Compound	Space group	System	observed	Theory	Remark	Result
Hf$_{4}$S$_{3}$SeTe$_{4}$	P3m1, trigonal	-	-	rev-vdW-DF2	-	electronic density of states near the Fermi level (within about 0.4 eV) 0.211 states/eV per atom
ZnGaAlO$_{4}$	Imma, orthorhombic	under biaxial strain of -0.5% in the (001) plane	-	DFT-PBEsol	-	hole effective mass (harmonic mean over directions) 1.536 m_e; strain energy per atom 0.466 meV atom⁻¹; average in-plane normal stress (+ tensile, − compressive) -1.270 GPa
AgGaSSe	Cc, monoclinic	-	-	DFT-PBEsol	-	m$_{e}$* 0.09 m_e
Mg2PbPBr3	P4/mmm	-	-	DFT-PBEsol	-	electronic density of states near the Fermi level (within about 0.2 eV) 0.124 states/eV per atom
InGaSSe	-	two-dimensional structure	-	DFT-PBE	-	m$_{e}$* 0.20 m_e
Pb$_{2}$ZrGeN$_{4}$	Cm, monoclinic	-	-	DFT-PBEsol	-	cell length a 9.650 Å; cell parameter along the b axis 5.929 Å; cell length c 5.408 Å; crystallographic density D$_{x}$ 8.119 g cm⁻³; mean nearest-neighbour distance 2.005 Å; ∠(a, c) of the conventional cell 123.0 °
ordered Si$_{0.5}$Sn$_{0.5}$	Pm-3m, cubic	-	-	GFN1-xTB (tight binding)	-	volume 17 Å3/atom
Ni$_{3}$Fe	Pmmn, orthorhombic	-	Ni3Fe (Pm-3m): volume 11.14 Å³/atom (diffraction)	MACE-MPA-0 (machine-learned potential)	-	volume 11 Å3/atom
Co3Cu2	Immm	+0.8% uniaxial strain along [100]	-	MACE-MPA-0 (machine-learned potential)	-	volume 11 Å3/atom
In4PAs3	R3m	+2.4% uniaxial strain along [11-20], other dimensions held	-	DFT (r2SCAN)	-	strain energy per atom 5.071 meV atom⁻¹; uniaxial stress (tension positive) 2.401 GPa
Pd3Ni3Cd2N2	P4mm	-	-	DFT-PBE	-	volume 13 Å3/atom
CsNi2F5	Imma	-	-	PBE+U	-	volume 17 Å3/atom
AlB$_{7}$N$_{8}$	Cmm2, orthorhombic	-	-	GFN1-xTB (tight binding)	doubtful	m$_{e}$* 1.20 m_e
8H-silicon carbide	-	under biaxial strain of +0.75% in the (0001) plane	unstrained SiC (phase not stated): electron mass 0.6 m_e (mean value)	GFN1-xTB (tight binding)	-	m$_{e}$* 0.55 m_e
In$_{2}$GaAlS$_{6}$	R3, rhombohedral	-	-	DFT-PBEsol	-	elastic stiffness coefficient c$_{13}$ 55.10 GPa; elastic stiffness coefficient c$_{33}$ 136.8 GPa; elastic stiffness coefficient c$_{44}$ 25.87 GPa; Poisson's ratio (Voigt–Reuss–Hill average) 0.340; longitudinal sound velocity v$_{l}$ (polycrystalline) 5.476 km s⁻¹; transverse wave speed c$_{T}$ in a polycrystalline solid 2.700 km s⁻¹
CuPt-ordered Ga$_{0.5}$Al$_{0.5}$As	-	-	-	DFT-PBE	-	theoretical band gap E$_{g}$ 0.7 eV